Computed values

* Cs3Rb3CaCl8 [R-3m]: DFT-HSE06 theoretical direct band gap 6.21 eV, theoretical SOC-corrected band gap 6.19 eV
* CaSnO3 [R-3c]: DFT-r2SCAN theoretical direct band gap 3.30 eV, theoretical SOC-corrected band gap 3.15 eV; vs experiment: CaSnO3 (Pnma): band gap = 4.4 eV (powder, diffuse reflectance)
* CsKTiSeS2 [C2/m]: DFT-HSE06 theoretical direct band gap 2.24 eV, theoretical SOC-corrected band gap 2.23 eV
* GaS2 [P-1]: DFT-HSE06 theoretical direct band gap 2.20 eV, theoretical SOC-corrected band gap 2.17 eV
* CuFeCl5 [P-1]: DFT-HSE06 theoretical direct band gap 2.55 eV
* BaNd2Sc2O7 [P4_2/mnm]: DFT-r2SCAN (remark: 4f levels left out) theoretical direct band gap 4.20 eV
* Rb2NaNpS4 [P2/m]: DFT-HSE06 theoretical direct band gap 1.69 eV
* RbSbB2O6 [Pmn2_1]: DFT-r2SCAN theoretical direct band gap 4.11 eV, theoretical SOC-corrected band gap 3.70 eV
* MnAt2 [P-3m1]: DFT-HSE06 theoretical direct band gap 3.17 eV, theoretical SOC-corrected band gap 2.40 eV
* KSrLaCl6 [P-31c]: DFT-HSE06 theoretical direct band gap 6.63 eV, theoretical SOC-corrected band gap 6.49 eV
* cubic antiperovskite Sr3AsN: DFT-HSE06 theoretical direct band gap 1.22 eV, theoretical SOC-corrected band gap 1.21 eV
* K2ZrI4Cl2 [C2/m]: DFT-HSE06 theoretical direct band gap 2.62 eV, theoretical SOC-corrected band gap 2.55 eV, theoretical lowest direct bandgap including spin-orbit interaction 2.55 eV